When orthorhombic CuTe is calculated with AM05, the average volume per atom is 23.8 A^3/atom. In experiments on CuTe (Pmmn), the volume is 21.37 Å³/atom (diffraction).

When ErAu₂ (I4/mmm, tetragonal) is calculated with r2SCAN+rVV10, the average volume per atom is 19.9 A^3/atom. Experiment gives it a volume of 19.94 Å³/atom (diffraction).

We ran revPBE+D3 on 2H-WSe₂ and found that its calculated band gap Eg is 0.74 eV. Measurements on it find a band gap of 1.2 eV (2H, bulk, indirect).

When PbCuAsS₃ (Pmn2₁, orthorhombic) is calculated with r2SCAN, the low-frequency dielectric constant is 18.3. Experimentally, it has a static permittivity of 40 (seligmannite, 295 K, at 2 GHz).

When CeCo₃B₂ (P6/mmm, hexagonal) is calculated with revPBE, the unit-cell parameter a is 5.061 Å and the unit-cell parameter c is 3.035 Å. In the lab, CeCo3B2 (P6/mmm) shows a = 5.058 Å (298 K).

We ran SCAN on Lu₅In₃ (P6₃/mcm, hexagonal) and found that its heat of formation is -0.48 eV atom⁻¹.

We ran optB88-vdW on rock-salt PbTe (Fm3̄m, cubic) and found that its average volume per atom is 35.2 A^3/atom. As measured, it has a volume of 33.90 Å³/atom (diffraction).

We ran revPBE on Hf₃Ge₂ (P4/mbm, tetragonal) and found that its unit-cell parameter a is 7.198 Å and its unit-cell parameter c is 3.731 Å. As measured, it has a = 7.06, c = 3.72 Å (U3Si2 type).